Calculated properties

| Crystal | Space group | System | Functional | Theoretical band gap [eV] | experiment |
|---|---|---|---|---|---|
| (100)-oriented CoAsP surface | P21 | film thickness 5.2 Å | DFT-PBEsol | 0.0 | - |
| (100)-oriented monoclinic lithium sulfate surface | - | film thickness 8.1 Å | DFT (r2SCAN) | 6.7 | - |
| ordered ZnS0.6Se0.2Te0.2 | Imm2 | - | DFT-PBE | 1.0 | - |
| La4N2S3 | Pnnm | - | DFT-PBE | 1.2 | - |
| InGaS2 | P-3m1 | sheet, 4 layers | PBE+D3 | 1.2 | - |
| WSeTe | P-3m1 | sheet, 3 layers | HSE06@PBE | 0.9 | - |
| ordered W0.5Mo0.5Te2 | Cm | nanosheet, 2-layer slab | r²SCAN+D3(BJ) | 1.1 | - |
| PtPdGeSi | Pmn21 | - | r²SCAN+rVV10 | 0.0 | - |
| titanium dioxide-II | Pbcn | - | hybrid DFT (HSE06) | 4.1 | TiO2 (Pbcn): band gap = 3.18 eV (powder, nanostructure, valence-loss EELS and UV-VIS diffuse reflectance) |
| NaBiSeTe | R3m | - | PW91 | 1.1 | - |
| (0001)-oriented InGaO3 surface | R-3 | film thickness 4.7 Å | DFT-PBE | 1.4 | bulk InGaO3 (β-Ga2O3 type, C2/m): band gap = 3.3 eV (approximate) |
| (010)-oriented monoclinic hafnium oxide surface | P21/c | film thickness 10.4 Å | PBE0@PBE | 4.0 | bulk HfO2 (P21/c): band gap = 5.9 eV |
| LaTh3Zn2 | Fmm2 | - | DFT-PBEsol | 0.0 | - |
| AuPS4 | I-4 | - | DFT-PBEsol | 0.0 | - |
| (11-20)-oriented ordered Cd0.5Zn0.5S surface | R3m | film thickness 8.0 Å | HSE06@PBE | 2.9 | - |
| Cs3GaCl6 | Fm-3m | - | hybrid DFT (HSE06) | 5.3 | - |
| Al3GaO6 | Cm | - | PBE0@PBE | 6.2 | Al3GaO6 (alloy, R-3c): band gap = 7.88 eV (film, XPS energy-loss onset) |
| (10-11)-oriented ilmenite-type cadmium titanate surface | - | film thickness 8.7 Å | DFT (r2SCAN) | 3.2 | CdTiO3 (R-3): band gap = 4.0 eV (film, 151.04 nm, UV-Vis transmission) |
| BiSbSe2Te | R3m | sheet, 2 layers | DFT-PBE | 0.7 | bulk BiSbSe2Te (tetradymite solid solution, R-3m): band gap = 0.3 eV (77 K, scanning tunneling spectroscopy) |
| ordered Zr0.25Hf0.25Ti0.5O2 | Pm | - | PW91 | 3.4 | - |
| BiSbTe3 | P2/m | nanosheet, 2-layer slab | PBE0@PBE | 1.2 | - |
| AlTaCSi | R3m | (11-20) surface, 9.2 Å film | DFT (r2SCAN) | 0.0 | - |
| (110)-oriented Hf2Pd surface | I4/mmm | film thickness 11.5 Å | DFT (r2SCAN) | 0.0 | - |
| (110)-oriented zinc blende aluminum arsenide surface | F-43m | film thickness 6.0 Å | HSE06@PBE | 0.9 | bulk AlAs (F-43m): band gap = 2.17 eV (300 K, indirect) |
| beta-silicon nitride | - | - | HSE06@PBE | 5.8 | Si3N4 (amorphous): band gap = 5.0 eV (approximate value) |
| (11-20)-oriented CaHfNP surface | R3m | film thickness 3.5 Å | DFT-PBE | 1.9 | - |
| Hg2MgS2Se | I-4m2 | - | GLLB-SC | 1.0 | - |
| Cu3Sn | - | (0001) film, about 8 Å thick, with Ir for the outermost Sn | DFT-PBEsol | 0.0 | - |
| ordered In0.75Al0.25P | Pmm2 | - | DFT-PBEsol | 0.9 | In0.75Al0.25P (alloy, P63mc): band gap = 2.05 eV (nanostructure, 300 K, cathodoluminescence) |
| boron subphosphide | R-3m | - | DFT (LDA) | 2.5 | band gap = 3.3 eV (boron carbide type, 300 K, indirect, E perpendicular to c, optical absorption) |
| (110)-oriented B2 NiMn surface | - | film thickness 8.3 Å | DFT-PBE | 0.0 | bulk NiMn (L1_0, P4/mmm): band gap = 0 eV (a metal, no gap) |
| BeNi | Pm-3m | (110) surface, 3.7 Å film | r²SCAN+rVV10 | 0.0 | - |